Calculations on Pb_Co in KCoO2 (No. 67) (1 out of 8) with BLYP (remark: doubtful: it includes the strain energy of another functional's geometry) yield a substitutional energy of 1.22 eV.

Calculations on the rock-salt CsCl (110) surface (No. 225) (17.5 Å slab) with WC yield a surface energy of 0.23 J m⁻².

Calculations on the c-BN (110) surface (7.7 Å slab) with GGA-PBEsol yield a CBM depth below vacuum of 4.27 eV. In experiments on BN (cubic, F-43m), the electron affinity is -0.3 eV.

With PBE+D3(BJ), we obtain for Cd2Br3Cl (Fmm2) a conduction-band effective mass of 0.32 mₑ.

With GGA-PBE, we obtain for the (110) surface of zinc-blende SiGe (F-43m) (15.9 Å film, hydrogen-capped) an excess energy per unit surface area vs. the bulk and free H2 molecules of 0.239 J m⁻².

Calculations on Ga_Si in ordered CdGe0.5Si0.5O3 (No. 146) (1 out of 4) with WC yield a calculated width of the largest electronic gap close to E_F of 1.852 eV and a calculated E_LUMO − E_HOMO of 0.000 eV.

With DFT-LDA, we obtain for a 2D form of CdI2-type HfSe2 (layer count 4) a CBM depth below vacuum of 5.38 eV.

Calculations on a 2D form of kawazulite (Bi2Te2Se) (layer count 2) with r²SCAN+D3(BJ) yield a calculated E_gap of 0.83 eV. In experiments on bulk Bi2Te2Se (kawazulite, rhombohedral tetradymite-type, R-3m), the band gap is 0.3 eV (single crystal, 295 K, infrared reflectance with Kramers-Kronig analysis).

With GGA-PBEsol, we obtain for TaSb2 (No. 12) a volume of 22.1 Å³/atom.

With MACE-MPA-0 (machine-learned potential), we obtain for PtCdPb (No. 216) a B_0 of 55 GPa.

Calculations on GdCuAl3 (No. 107) with SevenNet-l3i5 (machine-learned potential) yield an E_form of -0.48 eV atom⁻¹.

With GGA-PBEsol, we obtain for Ta2CAl (R-3m) a volume of 14.4 Å³/atom.

Calculations on inverse perovskite Sm3InN with PET-OMat-S (machine-learned potential) yield an E_form of -0.96 eV atom⁻¹.

Calculations on ordered Hf0.5Ti0.5N (No. 123) with r²SCAN yield a near-Fermi-level density of states (DOS, window half-width ≈ 0.2 eV) of 0.376 states/eV per atom and a Fermi-surface average of v_F of 7.909 10⁵ m/s.

With GGA-PBEsol, we obtain for a neutral In vacancy (next to 3 As and 1 P) in In3PAs2 (Imm2) (30-atom cell) a mean radial displacement of the defect's first coordination shell (positive outward) of -0.373 Å and a maximum host-atom displacement Δr_max of 0.455 Å.

With r²SCAN+D4, we obtain for the (110) surface of zinc-blende CdTe (F-43m) (9.4 Å film) a calculated E_gap of 1.88 eV. Experimentally, bulk CdTe (sphalerite, F-43m) has a band gap of 1.5 eV (at Γ).

With RPBE, we obtain for SrCa3Zn2W2O12 (P1) (remark: doubtful: it includes the strain energy of another functional's geometry) an excess enthalpy over a mechanical mixture of P21/c Sr2ZnWO6 and P21/c Ca2ZnWO6 of 6.424 meV per atom.

Calculations on TiVWMoS8 (Pmm2) with TPSS (remark: doubtful: it includes the strain energy of another functional's geometry) yield an excess enthalpy over a mechanical mixture of Pmm2 V2WMoS8 and Pmm2 Ti2WMoS8 of 2.827 meV per atom.

Calculations on the (0001) surface of Mn3Sn (P63/mmc) (6.4 Å film) with SevenNet-l3i5 (machine-learned potential) yield a surface energy of 1.15 J m⁻².

With EAM (force field), we obtain for Fe2PtNi (Pmmm) (remark: without LO-TO splitting) a maximum zone-center phonon frequency (no LO-TO splitting) of 280 cm^-1.

Calculations on the Co3Si (0001) surface (No. 194) (7.8 Å slab) with optB88-vdW (remark: doubtful: it includes the strain energy of another functional's geometry) yield a surface energy of 2.33 J m⁻².

With GGA-PBE, we obtain for the PdAgCuIn (11-20) surface (No. 156) (4.6 Å slab) (remark: doubtful) a near-Fermi-level density of states (DOS, window half-width ≈ 0.2 eV) of 0.605 states/eV per atom.

Calculations on the alpha-cristobalite SiO2 (100) surface (No. 92) (5.0 Å slab) with r²SCAN yield a CBM depth below vacuum of 2.55 eV. When SiO2 (phase not stated) is measured, the electron affinity is 0.9 eV.

With GGA-PBEsol, we obtain for v_Ta^0 in LiGeTaO5 (No. 15) (pure-element reservoirs, 32-atom supercell) a defect formation energy of 19.26 eV.